DFT results

tetragonal zircon BiVO4 in I41/amd, (110) surface, 10.5 Å film
functional: PBE
ionization potential: 7.6 eV

orthorhombic barium chloride in Pnma, no. 62
functional: PBEsol
volume: 28 Å³ per atom
experiment: volume = 29.24 Å³/atom (diffraction)

gallium antimonide(001) in Pa3̄, no. 205, 11.3 Å thick
functional: LDA
remark: doubtful
density of states within about 0.2 eV of the Fermi level: 0.079 states/eV per atom

Si₄C₃Ge in Amm2, no. 38, neutral missing silicon atom (V_Si) (next to 4 C), 48-atom supercell
functional: r2SCAN
density of states within about 0.4 eV of the Fermi level: 0.169 states/eV per atom

scandium indium aluminum nitride Sc₂InAlN₄ in Cm, no. 8, neutral missing scandium atom (V_Sc) (site 2 of 2), 32-atom supercell
functional: r2SCAN+rVV10
remark: doubtful: the moment doesn't fit the electron count, so bands are partly filled on this k-mesh
theoretical widest gap near the Fermi level: 1.928 eV
theoretical gap between filled and empty levels: 0.000 eV

HfTiSe2Te2 in P2/m
functional: PBE+D3(BJ)
energy of formation: -1.0 eV per atom

osmium(101̄0) in P6₃/mmc, no. 194, 7.1 Å thick
functional: rev-vdW-DF2
remark: doubtful: it includes the strain energy of another functional's geometry
surface energy: 4.0 J/m²

magnesium cadmium zinc oxide MgCdZnO₃ in P3m1, no. 156, chlorine substitutional on oxygen (Cl_O) (site 5 of 6), 1 in every 18 substituted
functional: r2SCAN+D3(BJ)
remark: doubtful
substitution energy: 1.9 eV

lithium arsenide(111) in Pm3̄m, no. 221, 6.8 Å thick
functional: MACE-MPA-0 (machine-learned potential)
surface energy: 0.5 J/m²

In₆AsP₂Sb₃ in P31m, no. 157
functional: PBE
highest zone-centre vibration of the computed cell: 283.9 cm⁻¹
energy of mixing from In2PSb and In2AsSb in the P3m1 structure: -0.904 meV/atom

disilicon dinitride oxide, (110) slab, ca. 14 Å thick, outermost nitrogen exchanged for antimony
functional: HSE06@PBE
theoretical band gap: 1.2 eV

intermetallic AgMg₃, (0001) slab, slab thickness of about 12 Å
functional: PBEsol
lattice constant a: 6.115 Å
mean distance to the nearest neighbour: 2.943 Å
height between the outermost atoms: 9.974 Å